| Crystal | Symmetry | Case | Theory | Result |
|---|---|---|---|---|
| Eu3Rh8B6 | Fmmm | - | the Hubbard-I limit (on PBEsol, with multiplets scaled to measurement) | valence of the f ion in the Hubbard-I limit 2 |
| Ni2Sb2Y | P4/nmm, No. 129 | - | r²SCAN | net magnetization 0.0 μB/atom |
| Ge2ScY | Amm2, No. 38 | - | r²SCAN | mean atomic volume 21 Å³ per atom |
| Cr2GaLu | Fm-3m, No. 225 | - | r2SCAN+rVV10 | mean atomic volume 17 Å³ per atom |
| BaMg2F6 | Fm-3m | - | r2SCAN+rVV10 | volumetric mass density 4.03 g cm⁻³; ΔE vs. competing phases 42 meV per atom; cohesive energy per atom 5.21 eV per atom |
| Na6O2(O2) | C2/m | - | r2SCAN+rVV10 | mean atomic volume 14 Å³ per atom |
| Rh4Ge3Te5 | R3 | - | r2SCAN, from the Fermi surface | mean intraband plasma frequency 0.98 eV |
| Sb2Sr | Fd-3m, No. 227 | wavelength: 532, thickness: 10 | GGA-PBEsol | smallest principal plasma frequency ħω_p 7.12 eV; spectral reflectance at 532 nm 67 %; Q_LSP (−ε′/ε″) at 532 nm 1.05; CIELAB L* 87; a* (redness/greenness) 0.00; CIE b* 15 |
| O7P4S | Pmc21, No. 26 | gap: G0W0 | the Bethe-Salpeter equation (on r2SCAN's bands) | BSE binding energy of the lowest singlet exciton 1.213 eV; splitting between the lowest singlet and the lowest bright exciton 71 meV; energy difference ΔE between the first non-dark singlet state and the lowest singlet state 71 meV; total oscillator strength per unit volume of the lowest-energy bright exciton 1.28 per nm³; oscillator strength of the first bright exciton along its strongest polarization direction 3.9 per nm³; energy of the lowest singlet exciton relative to the lowest triplet 737.4 meV |
| CaPb3F8 | I4/mmm | - | r²SCAN | mean atomic volume 16 Å³ per atom |
| TlBiS2 (thallium bismuth sulfide) | R-3m, No. 166 | - | r²SCAN | ε∞ 12.45; lowest optical phonon frequency ω_opt(Γ) 39 1/cm; highest zone-centre phonon wavenumber with the longitudinal-optical (LO) correction 243 1/cm; average polar-mode frequency ⟨ω⟩ 66 1/cm |
| BMg2N3Zn | R3m, No. 160 | - | r2SCAN+rVV10 | formation energy per atom -0.9 eV per atom |
| CoMgN | P-6m2, No. 187 | - | r²SCAN | mean atomic volume 14 Å³ per atom |
| PPd2Th2 | I4/mmm, No. 139 | - | r2SCAN+rVV10 | formation energy per atom -1.2 eV per atom |
| Janus SSeSn | - | - | r2SCAN, of the electrons alone, at long wavelengths | optical anisotropy Δn 0.470; refractive index 2.810 |
| AgGaHgSe3 | C2221, No. 20 | - | HSE | computed smallest valence-to-conduction band separation at the same k-point 1.58 eV |